Formula	Symmetry	Case	Method	Remark	Theoretical bandgap [eV]	experiment
Na3BaLuSe4	No. 215	-	r2SCAN	-	2.94	-
GaN	-	-	PBE0@PBE	-	3.84	band gap 3.5 eV (bulk)
KLaTi2O6	No. 123	P4/mmm ordering, 67% unlike pairs	HSEsol	-	3.29	-
La2CrO6	I-42m	-1.5% biaxial strain in the (001) plane, other dimensions held	WC	-	2.33	unstrained La2CrO6 (C2/c): band gap 2.39 eV (powder, diffuse reflectance absorption edge)
Ti2Si3C5	No. 156	pressurized to 8 GPa	PBE0	-	2.59	-
GaAl2PAs2	No. 44	-	HSE06@PBE	-	2.17	-
PtNiTe2	No. 160	+0.75% (0001) biaxial strain	r2SCAN+rVV10	-	0.00	-
ordered Sn0.25Si0.25Ge0.5	No. 122	+2% axial strain along [001] at fixed cross-section	B3PW91	-	0.89	-
CoCuGa2	No. 31	-	PBEsol	-	0.00	-
IrAgCuIn	No. 47	-0.75% (001) biaxial strain	PBEsol	-	0.00	-
ZnS	No. 186	initial structure: P63mc, variant 1	r2SCAN	-	2.52	ZnS (zincblende, F-43m): band gap 3.85 eV (19 K, measured value quoted from literature)
4H-SiC	No. 186	-1.6% (0001) biaxial strain	GW (G0W0@PBE)	-	2.94	unstrained SiC (4H, P63mc): band gap 3.26 eV (300 K)
NaScZr2O6	Amm2	-	PBE0	-	5.35	-
CuInO2	No. 194	-	GW (G0W0@PBE)	-	1.73	-
GeSnO4	C2	-	HSE06	-	4.15	-
Cd2SSe	Cm	Cm order with 44% unlike pairs	HSE06@PBE	doubtful: the k-mesh, or the interpolation on it, may be too coarse	1.61	-
SrHfBi2Sb4	No. 123	+2% (001) biaxial strain	PBEsol	-	0.00	-
inverse spinel MgGa2O4	No. 74	-	HSE06@PBE	-	4.39	-
ZrSiC2	No. 156	-	HSE06	-	1.33	-
ScCa2TaO6	No. 25	-	HSE06	-	4.22	-
CsCl-type AgF	-	+2% (001) biaxial strain	SCAN	-	0.00	unstrained AgF (Fm-3m): band gap 2.8 eV (4.8 K)
CdZnO2	Cm	-	r2SCAN	-	0.44	-
ZrSiTe	No. 129	+1% (100) biaxial strain	LDA (VWN)	-	0.00	-
AgAu	No. 166	-	r2SCAN	-	0.00	-